At the optPBE-vdW level, a (100) film of Mg4CuZn (about 13 Å thick, with Cd for the outermost Mg) shows a density of states within about 0.2 eV of the Fermi level of 0.383 states/eV per atom.
According to PBEsol, Pb8Se5STe2 (space group #22) (remark: doubtful: the cell's symmetry or starting geometry may have kept it from a lower structure) has an energy of mixing from Pb4Se3Te and Pb4S3Te in the Fmmm structure of 3.455 meV/atom.
According to PBEsol, Hf2MoSi2 (space group #127) has a volume of 16.3 Å³ per atom.
As measured, YFe2Ge2 (I4/mmm) has a = 3.966, c = 10.43 Å (polycrystal, powder X-ray diffraction). At the PBEsol level, YFe2Ge2 (space group #139) shows a lattice constant a of 3.945 Å, a lattice constant c of 9.941 Å, a density of 7.424 g/cm³, a mean distance to the nearest neighbour of 2.461 Å and a shortest distance between two atoms of 2.308 Å.
At the r2SCAN+SOC level, In3GaN2As2 (space group #38) shows a density of states within about 0.4 eV of the Fermi level of 0.127 states/eV per atom.
At the LDA level, the neutral Cu interstitial in TlIrCrO6 (space group #149) (27-atom cell, from the pure elements) (remark: doubtful: it includes the strain energy of another functional's geometry) shows a formation energy of -0.09 eV.
At the r²SCAN level, a 2D sheet of WSTe (space group #186) (2 layers) (remark: doubtful) shows an ionization potential of 3.11 eV.
According to HSE06, Ba2AuP (space group R-3m) has a lattice constant a of 4.702 Å, a lattice constant c of 23.57 Å, a density of 5.547 g/cm³, a mean distance to the nearest neighbour of 3.273 Å and a shortest distance between two atoms of 3.187 Å.
At the HSE06 level, Ti3ZnAl2 (space group P4/mmm) shows a density of states within about 0.4 eV of the Fermi level of 0.637 states/eV per atom.
According to optPBE-vdW, Mn3Ge (space group #221) (remark: doubtful: it includes the strain energy of another functional's geometry) has a formation energy of 0.00 eV per atom.
At the r²SCAN level, a neutral Na-site vacancy in Fr2NaAsBr6 (space group #225) (40-atom cell) shows a mean outward shift of the defect site's first shell of neighbours of 0.049 Å and a largest shift of a host atom of 0.049 Å.
At the HISS level, a Na substitutional on Si in A15 Cr3Si (1 in 8) shows a density of states within about 0.4 eV of the Fermi level of 0.496 states/eV per atom.
According to PET-OMat-S (machine-learned potential), Co2Ni (space group #139) has a shear modulus (Hill average) of 95.39 GPa, a Young's modulus (Hill average) of 241.9 GPa, an elastic constant C11 of 336.8 GPa, an elastic constant C12 of 53.62 GPa, an elastic constant C13 of 134.9 GPa and an elastic constant C33 of 245.1 GPa.
At the r2SCAN+rVV10 level, Sc2Pt4AlGe (space group Amm2) shows a density of states within about 0.4 eV of the Fermi level of 0.285 states/eV per atom.
At the HSE06 level, a Co substitutional on Fe in a sheet of YFeF6 (25% Co) shows a calculated widest gap near the Fermi level of 4.024 eV, a calculated gap between filled and empty levels of 4.024 eV, a net spin moment of the cell of 19 μB and a largest spin moment on one atom of 4.281 μB.
At the PBEsol level, the (110) surface of VTc (space group Pm-3m) (6.3 Å film) shows a surface energy of 3.34 J/m².
According to PBEsol, SnGeSe2Te2 (space group #1) (remark: doubtful) has a hole mass (harmonic mean over directions) of 0.454 m_e.
According to MACE-MPA-0 (machine-learned potential), AcZnAsO (space group #129) has a volume of 20.2 Å³ per atom.
According to HSE06, Na2LiSc6Nb3N12 (space group #42) has a formation energy of -1.45 eV per atom.
At the PBEsol level, a B substitutional on Cu in La2Cu2O5 (space group #55) (1 in 8) shows a substitution energy of -3.57 eV.
At the HSE06 level, the (1 0 0) face of K2NiF4-type Ca2SiO4 (space group #139) (8.9 Å film) shows a calculated band gap of 3.64 eV.
According to PBEsol, MoFe4Pt (space group #216) (remark: doubtful) has a density of states within about 0.4 eV of the Fermi level of 0.781 states/eV per atom, a spin polarisation near the Fermi level of -2.89 % and a largest spin moment on one atom of 1.696 μB.
According to HSE06, a neutral Sb-site vacancy (site 3 of 4) in In3Ga4Sb7 (space group #119) (28-atom cell, from the pure elements) (remark: doubtful: it includes the strain energy of another functional's geometry) has a formation energy of 3.43 eV.
At the r2SCAN+D3(BJ)-ATM+SOC level, a Zn substitutional on In in Rh2PtIn (space group #123) (1 in 8) shows a substitution energy of 0.38 eV.
According to LDA, a 2D sheet of V2CS2 (space group #164) (3 layers) has a work function of 5.75 eV.
According to PBEsol, Rb2MnHgCl6 (space group #139) (remark: not the ground state) has a largest spin moment on one atom of 4.282 μB.
According to rev-vdW-DF2, a neutral S vacancy (site 2 of 3) in Pt2S3Se (space group Pm) (24-atom cell) has a density of states within about 0.4 eV of the Fermi level of 0.269 states/eV per atom.
At the LDA level, CeNiBi (space group #216) shows a net magnetic moment of 0.28 μB per atom.
According to PBEsol+DMFT, a Co substitutional on Ni in Na2NiFeF7 weberite (1 in 4) (remark: not the ground state) has a largest lasting moment of a d shell in the paramagnet of 4.832 μB and a largest instantaneous moment of a d shell of 4.848 μB.
Experimentally, undoped BeO (P63mc) has a band gap of 10.6 eV. According to SOGGA11, a Ge substitutional on Be in BeO (space group #136) (1 in 16) has a calculated widest gap near the Fermi level of 3.229 eV and a calculated gap between filled and empty levels of 3.229 eV.
Measurements on Li3SbNi2O6 (C2/m) find an ordered moment of 1.62 μB (for Ni, low-temperature neutron powder diffraction). At the HSE06 level, Li3SbNi2O6 (space group #12) shows a largest spin moment on one atom of 1.725 μB.
In experiments on undoped Mg2Si (cubic, Fm-3m), the band gap is 0.77 eV. According to HSE06, a Sb substitutional on Si in cubic Mg2Si (1 in 16) has a calculated widest gap near the Fermi level of 0.457 eV and a calculated gap between filled and empty levels of 0.000 eV.